DFT results

Within r2SCAN+U, cubic In₃VO₆ (space group No. 206) is found to have a largest atom-resolved magnetic moment of 1.59 Bohr magnetons, a magnetization of 0.00 T and an energy by which FM order is favored over the best competing order of -1.9 meV per magnetic atom.
Within r2SCAN+U, rhombohedral HfVI₆ (space group No. 146) (remark: the magnetic order is undecided) is found to have a largest atom-resolved magnetic moment of 2.69 Bohr magnetons, a magnetization of 0.11 T and an energy by which FM order is favored over the best competing order of 0.0 meV per magnetic atom.
Within r²SCAN, monoclinic Tm₃Zr (space group No. 11) (remark: 4f moments left out; the magnetic order is undecided) is found to have a largest atom-resolved magnetic moment of 0.29 Bohr magnetons, a magnetization of 0.00 T, a spin polarization ratio at the Fermi energy (absolute value) of 0.00 % and an energy by which FM order is favored over the best competing order of -4 meV per magnetic atom.
tetragonal TlBa₂CuHgO₅ (space group No. 107) was studied in r²SCAN, where its largest atom-resolved magnetic moment equals 0.60 Bohr magnetons, its magnetization equals 0.00 T and its spin polarization ratio at the Fermi energy (absolute value) equals 0.00 %.
Within r²SCAN, tetragonal BaGdCuO₂(BO₃) (space group No. 100) (remark: the magnetic order is undecided) is found to have a largest atom-resolved magnetic moment of 6.90 Bohr magnetons, a magnetization of 0.00 T and an energy by which FM order is favored over the best competing order of -40 meV per magnetic atom.
cubic CaCu₃Rh₄O₁₂ (space group No. 204) was studied in r²SCAN, where its largest atom-resolved magnetic moment equals 0.16 Bohr magnetons, its magnetization equals 0.06 T, its spin polarization ratio at the Fermi energy (absolute value) equals 98 % and its energy by which FM order is favored over the best competing order equals 5 meV per magnetic atom.
Within r2SCAN+U, orthorhombic VWO₄ (space group No. 60) is found to have a largest atom-resolved magnetic moment of 1.55 Bohr magnetons, a magnetization of 0.55 T, a spin polarization ratio at the Fermi energy (absolute value) of 100 % and an energy by which FM order is favored over the best competing order of 8 meV per magnetic atom.
ludwigite-type Cu₂FeO₂(BO₃) was studied in r2SCAN+U, where its largest atom-resolved magnetic moment equals 4.00 Bohr magnetons, its magnetization equals 0.00 T and its energy by which FM order is favored over the best competing order equals -40 meV per magnetic atom.
Within r2SCAN+rVV10, tetragonal Co₃Ga₂ (space group No. 123) (remark: the magnetic order is undecided) is found to have a largest atom-resolved magnetic moment of 2.19 Bohr magnetons, a magnetization of 0.49 T, a spin polarization ratio at the Fermi energy (absolute value) of 31 % and an energy by which FM order is favored over the best competing order of 73 meV per magnetic atom.
rhombohedral CrP₂Se₆ (space group No. 146) was studied in r2SCAN+rVV10, where its largest atom-resolved magnetic moment equals 2.73 Bohr magnetons, its magnetization equals 0.11 T, its spin polarization ratio at the Fermi energy (absolute value) equals 100 % and its energy by which FM order is favored over the best competing order equals 16 meV per magnetic atom.
orthorhombic Gd₃Ag₄Cd₂ (space group No. 38) was studied in r²SCAN (remark: the magnetic order is undecided), where its largest atom-resolved magnetic moment equals 7.20 Bohr magnetons, its magnetization equals 0.00 T, its spin polarization ratio at the Fermi energy (absolute value) equals 0.00 % and its energy by which FM order is favored over the best competing order equals -1 meV per magnetic atom.
orthorhombic MnCoB₃ (space group No. 63) was studied in r²SCAN (remark: the magnetic order is undecided), where its largest atom-resolved magnetic moment equals 2.29 Bohr magnetons, its magnetization equals 0.00 T, its spin polarization ratio at the Fermi energy (absolute value) equals 0.00 % and its energy by which FM order is favored over the best competing order equals -3 meV per magnetic atom.
Within r2SCANh, orthorhombic SrV₃O₇ (space group No. 59) is found to have a largest atom-resolved magnetic moment of 0.70 Bohr magnetons, a magnetization of 0.00 T and an energy by which FM order is favored over the best competing order of -6 meV per magnetic atom.
Within r²SCAN, trigonal BaLa₂Co (space group No. 164) (remark: the magnetic order is undecided) is found to have a largest atom-resolved magnetic moment of 0.22 Bohr magnetons, a magnetization of 0.04 T, a spin polarization ratio at the Fermi energy (absolute value) of 2 % and an energy by which FM order is favored over the best competing order of 6 meV per magnetic atom.
Within r²SCAN, CaYMn4Ge4 (space group P4/mmm) is found to have a largest atom-resolved magnetic moment of 3.57 Bohr magnetons, a magnetization of 0.00 T, a spin polarization ratio at the Fermi energy (absolute value) of 0.00 % and an energy by which FM order is favored over the best competing order of -120 meV per magnetic atom.
Within r²SCAN, orthorhombic Ba₂Ni₃N₂ (space group No. 41) (remark: the magnetic order is undecided) is found to have a largest atom-resolved magnetic moment of 0.38 Bohr magnetons, a magnetization of 0.10 T, a spin polarization ratio at the Fermi energy (absolute value) of 5 % and an energy by which FM order is favored over the best competing order of 0.0 meV per magnetic atom.
When CuFeO2 (R-3m) is measured, the ordered moment is 4.4 μB (delafosite, for Fe) and the saturation moment per atom is 1.25 μB (delafossite, rhombohedral, powder, in a saturating field, 8 K, pulsed-field magnetization). delafossite cuprous ferrite (space group No. 166) was studied in r2SCAN+U+rVV10, where its largest atom-resolved magnetic moment equals 4.00 Bohr magnetons, its magnetization equals 0.00 T and its energy by which FM order is favored over the best competing order equals -10.6 meV per magnetic atom.
monoclinic Fe₅Ni₇ (space group No. 12) was studied in r²SCAN, where its largest atom-resolved magnetic moment equals 3.01 Bohr magnetons, its magnetization equals 1.68 T, its spin polarization ratio at the Fermi energy (absolute value) equals 57 % and its energy by which FM order is favored over the best competing order equals 65 meV per magnetic atom.
Measurements on UCuP2 (I4/mmm) find a net moment of 0.245 μB/atom (by magnetic measurements, on a single crystal). tetragonal UCuP₂ (space group No. 139) was studied in r²SCAN, where its largest atom-resolved magnetic moment equals 2.08 Bohr magnetons, its magnetization equals 0.39 T, its spin polarization ratio at the Fermi energy (absolute value) equals 74 % and its energy by which FM order is favored over the best competing order equals 10 meV per magnetic atom.
tetragonal Cr₂Ga (space group No. 139) was studied in r²SCAN, where its largest atom-resolved magnetic moment equals 2.63 Bohr magnetons, its magnetization equals 0.00 T, its spin polarization ratio at the Fermi energy (absolute value) equals 0.00 % and its energy by which FM order is favored over the best competing order equals -309 meV per magnetic atom.
triclinic NaCaFe₂Si₄O₁₂ (space group No. 1) was studied in r2SCAN+U, where its largest atom-resolved magnetic moment equals 4.02 Bohr magnetons, its magnetization equals 0.00 T and its energy by which FM order is favored over the best competing order equals -2 meV per magnetic atom.
xanthiosite (nickel orthoarsenate) (space group No. 14) was studied in r2SCAN+U, where its largest atom-resolved magnetic moment equals 1.71 Bohr magnetons, its magnetization equals 0.00 T and its energy by which FM order is favored over the best competing order equals -8 meV per magnetic atom.
TiMoN2 (space group P-6m2) was studied in r²SCAN (remark: the magnetic order is undecided), where its largest atom-resolved magnetic moment equals 0.16 Bohr magnetons, its magnetization equals 0.10 T, its spin polarization ratio at the Fermi energy (absolute value) equals 24 % and its energy by which FM order is favored over the best competing order equals 0.2 meV per magnetic atom.
cubic Ti₆PdHg (space group No. 200) was studied in r²SCAN (remark: the magnetic order is undecided), where its largest atom-resolved magnetic moment equals 0.31 Bohr magnetons, its magnetization equals 0.00 T, its spin polarization ratio at the Fermi energy (absolute value) equals 0.00 % and its energy by which FM order is favored over the best competing order equals -4 meV per magnetic atom.
rhombohedral CaMn₂SnO₆ (space group No. 146) was studied in r2SCAN+U (remark: the magnetic order is undecided), where its largest atom-resolved magnetic moment equals 4.17 Bohr magnetons, its magnetization equals 0.00 T and its energy by which FM order is favored over the best competing order equals -5 meV per magnetic atom.
Experiment gives NiTeO3 (Pnma) an ordered moment of 1.88 μB (for Ni, along b, 2.5 K, neutron powder diffraction). Within r2SCAN+U+rVV10, orthorhombic NiTeO₃ (nickel tellurite) (space group No. 62) is found to have a largest atom-resolved magnetic moment of 1.69 Bohr magnetons, a magnetization of 0.00 T and an energy by which FM order is favored over the best competing order of -26 meV per magnetic atom.
rhombohedral CaMnTi₈(PO₄)₁₂ (space group No. 148) was studied in r2SCAN+U (remark: the magnetic order is undecided), where its largest atom-resolved magnetic moment equals 4.36 Bohr magnetons, its magnetization equals 0.06 T and its energy by which FM order is favored over the best competing order equals 0.0 meV per magnetic atom.
In the lab, Ru2CrGe (Fm-3m) shows an ordered moment of 1.45 μB (Heusler, for Cr, powder neutron diffraction). Within r²SCAN, Ru2CrGe (space group Fm-3m) is found to have a largest atom-resolved magnetic moment of 2.33 Bohr magnetons, a magnetization of 0.00 T and an energy by which FM order is favored over the best competing order of -62 meV per magnetic atom.
Within r²SCAN, orthorhombic Cs₂PaSe₃ (space group No. 63) (remark: the magnetic order is undecided) is found to have a largest atom-resolved magnetic moment of 0.81 Bohr magnetons, a magnetization of 0.00 T and an energy by which FM order is favored over the best competing order of -1 meV per magnetic atom.
Within r²SCAN, layered perovskite Sr₂MoO₄ (space group No. 139) is found to have a largest atom-resolved magnetic moment of 0.85 Bohr magnetons, a magnetization of 0.00 T, a spin polarization ratio at the Fermi energy (absolute value) of 0.00 % and an energy by which FM order is favored over the best competing order of -72 meV per magnetic atom.
As measured, Sr3Fe2O5Br2 (I4/mmm) has an ordered moment of 4.08 μB (for Fe, 4 K, neutron powder diffraction). Within HSE06+D3, tetragonal Sr₃Fe₂O₅Br₂ (space group No. 139) is found to have a largest atom-resolved magnetic moment of 3.79 Bohr magnetons, a magnetization of 0.00 T and an energy by which FM order is favored over the best competing order of -283 meV per magnetic atom.
Experiment gives Pd2MnAl (cubic, Pm-3m) an ordered moment of 4.4 μB (for Mn, 4.2 K). Within r²SCAN, Heusler Pd2MnAl (space group Fm-3m) (remark: the magnetic order is undecided) is found to have a largest atom-resolved magnetic moment of 4.07 Bohr magnetons, a magnetization of 0.88 T, a spin polarization ratio at the Fermi energy (absolute value) of 19 % and an energy by which FM order is favored over the best competing order of 0.0 meV per magnetic atom.